Formula, Space group, System, Method, Remark, Result, experiment
H6 Li2 Mn1 O6, #159, -, r2SCAN meta-GGA, the magnetic order is undecided, maximum atomic magnetic moment μ_max 2.56 μ_B; volume magnetization μ0M 0.33 T, -
B2 O7 Sr2 Zn2, #147, -, HSE06 hybrid DFT, -, calculated bandgap 4.39 eV, -
Bi2O2BrCl, P4mm, -, r2SCAN+D4, -, total magnetic moment per atom 0.00 μB per atom, -
CrRh2VO6, R3, -, r2SCANh, -, Eg (r2SCANh) 2.01 eV; difference between the direct and fundamental band gaps (r2SCANh) 0.02 eV, -
titanite-type CaGe2O5, C2/c, -, DFT (PBE), -, total magnetic moment per atom 0.00 μB per atom, -
In1 Mn2 O6 Sb1, #146, -, r2SCAN+U, -, theoretical density 6.16 g/cm³, -
ThMn5, Amm2, -, r2SCAN meta-GGA, -, V/N 18.1 Å³/atom, -
LiUOsO6, P312, -, r2SCAN meta-GGA, -, ΔEf -2.26 eV/atom, -
Ge1 S2 Sn1, #26, -, optB86b-vdW, -, theoretical density 4.77 g/cm³; formation energy ΔEcp relative to the most competing phases 12 meV/atom, -
α-PbO2-type MnF₂, -, -, HSE06 hybrid DFT, -, calculated bandgap 4.86 eV, "MnF2 (rutile, P42/mnm): band gap 9.0 eV"
I2 La1 O2 Y1, #11, -, HSE06+D3, -, calculated bandgap 4.50 eV, -
Al2 B1 La1 Ru2, #123, -, r2SCAN meta-GGA, -, calculated bandgap 0.00 eV, -
NiMn2Cr2S6, P-3m1, -, "a learned potential, on a structure that the potential relaxed and DFT didn't", -, "volume of the MLFF-optimized structure without DFT optimization 16.71 Å³/atom; ΔEf with both energy and relaxation from an ML potential instead of DFT -0.815 eV/atom; machine-learned force field energy above the hull of competing phases (MLFF-optimised geometry, not optimised by DFT) 107 meV/atom", -
Bi1 In1 Se3, #160, -, HSE06 hybrid DFT, -, calculated Eg (direct) 1.10 eV, -
Hf2 S1 Se5 Sn2, #31, -, HSE06+D3, -, calculated bandgap 1.19 eV, -
Cs1 H2 In1, #63, -, r2SCAN meta-GGA, -, total magnetic moment per atom 0.00 μB per atom, -
K1 Mn1 O2, #59, -, r2SCANh, -, total magnetic moment per atom 0.00 μB per atom, -
ScNi4B2, P42/mnm, -, r2SCAN meta-GGA, -, ΔEf -0.48 eV/atom, -
CdI2-type SiS₂, -, -, rev-vdW-DF2, -, total magnetic moment per atom 0.00 μB per atom, -
As1 F8 Sb1, #1, -, r2SCAN+D3, -, V/N 14.0 Å³/atom, As1 F8 Sb1 (P21/m): volume 15.48 Å³/atom (diffraction)
Ga6 Zn1 Zr2, #47, spin-unpolarized, DFT (PBE), -, bulk modulus B 90 GPa, -
MoGaB, Pmma, -, r2SCAN meta-GGA, -, total magnetic moment per atom 0.00 μB per atom, -
Lu2HfO4Br2, I4/mmm, -, DFT (PBE), -, ΔEf -2.99 eV/atom, -
NaH2F3, P-1, -, r2SCAN+rVV10, -, ΔEf -2.15 eV/atom, "NaH2F3 (phase not stated): formation enthalpy -295.2 kcal/mol (single crystal, 298 K)"
Br1 Cl1 Pt1, #4, -, r2SCAN+D4, -, total magnetic moment per atom 0.00 μB per atom, -
YCu5S4, P2/m, -, DFT (PBE), -, ΔEf -0.63 eV/atom, -
quartz-type BPO4, P3121, -, the RPA on formation and cohesion (on PBEsol's orbitals), -, cohesive energy in the random-phase approximation 5.47 eV/atom; RPA energy of formation ΔEf -2.39 eV/atom, -
Ge2 O6 Si1, #8, -, r2SCAN+rVV10, -, calculated Eg (direct) 3.34 eV, -
Cs1 La1 Sn1, #62, -, r2SCAN meta-GGA, -, V/N 42.6 Å³/atom, -
Li2WCl6, C2/m, -, r2SCAN+rVV10, the magnetic order is undecided, total magnetic moment per atom 0.00 μB per atom, -
ThCuTlPo3, Cmcm, -, r2SCAN+rVV10, -, theoretical density 9.32 g/cm³; atomization energy per atom 3.97 eV/atom, -
Cl4 Cs2 I1 Tl1, #123, -, r2SCAN meta-GGA, -, V/N 43.4 Å³/atom, -